Computed values

SrAl2O4 [C2]
functional: HSE06
calculated min. direct gap: 6.12 eV
measured: SrAl2O4 (P21): band gap 6.5 eV

AlPtO4 [I41md]
functional: PBE0
calculated min. direct gap: 1.09 eV
theoretical density: 8.12 g/cm³
energy above the convex hull of competing phases: 100 meV/atom

ZnCu2SiSe2S2 [C2]
functional: HSE06
calculated min. direct gap: 2.06 eV
calculated band gap including spin-orbit coupling: 2.03 eV

PtMgGd2O6 [P21/c]
functional: HSE06
calculated min. direct gap: 3.91 eV

SnRa2 [Pnma]
functional: HSE06
calculated min. direct gap: 0.24 eV
theoretical density: 6.49 g/cm³
energy above the convex hull of competing phases: -47 meV/atom

TiHf2O6 [Pbcn]
functional: HSE06
calculated min. direct gap: 5.15 eV

CuGa2AsS2 [I-4m2]
functional: HSE06
calculated min. direct gap: 1.20 eV

Hg3Te2Br2 [I213]
functional: HSE06
calculated min. direct gap: 2.66 eV
measured: band gap 2.5 eV

InGeSe [R-3m]
functional: HSE06
calculated min. direct gap: 0.79 eV

K3BrCl2 [Immm]
functional: HSE06
calculated min. direct gap: 6.01 eV

PtSeO4 [C2/c]
functional: HSE06
calculated min. direct gap: 3.36 eV

AgIn2PSe2 [I-4m2]
functional: HSE06
calculated min. direct gap: 0.86 eV
calculated band gap including spin-orbit coupling: 0.79 eV

Magnéli phase V5O9 [P-1]
functional: r2SCANh
calculated min. direct gap: 0.96 eV
theoretical density: 4.70 g/cm³
energy above the convex hull of competing phases: -3 meV/atom
measured: band gap 0.2 eV

CaZn4Se5 [P3m1]
functional: HSE06
calculated min. direct gap: 0.72 eV
calculated band gap including spin-orbit coupling: 0.59 eV
theoretical density: 4.78 g/cm³
energy above the convex hull of competing phases: 83 meV/atom

BiYCaSrO6 [P-1]
functional: HSE06
calculated min. direct gap: 4.00 eV
calculated band gap including spin-orbit coupling: 3.85 eV

beta-gallium(III) selenide [Cc]
functional: optB86b-vdW
calculated min. direct gap: 0.97 eV
measured: band gap 1.98 eV (β, 300 K, electrical)

Sn4GeTe4Se [R3m]
functional: HSE06
calculated min. direct gap: 0.45 eV
calculated band gap including spin-orbit coupling: 0.17 eV

La3NTe3 [Pnma]
functional: HSE06
calculated min. direct gap: 1.35 eV
calculated band gap including spin-orbit coupling: 1.18 eV
theoretical density: 6.11 g/cm³
energy above the convex hull of competing phases: 33 meV/atom

Sc2ZnO4 spinel
functional: HSE06
calculated min. direct gap: 4.88 eV

Ca2RaO3 [P-3m1]
functional: HSE06
calculated min. direct gap: 3.87 eV

chalcopyrite CuGaTe2 [I-42d]
functional: HSE06
calculated min. direct gap: 1.40 eV
measured: band gap 1.23 eV (chalcopyrite)

ε-silver vanadium oxide
functional: HSE06
calculated min. direct gap: 2.01 eV

Ba4Ge2Te5Se3 [P1]
functional: HSE06
calculated min. direct gap: 1.45 eV
calculated band gap including spin-orbit coupling: 1.30 eV

In2Ce2Ba4O11 [Pm]
functional: HSE06
calculated min. direct gap: 3.76 eV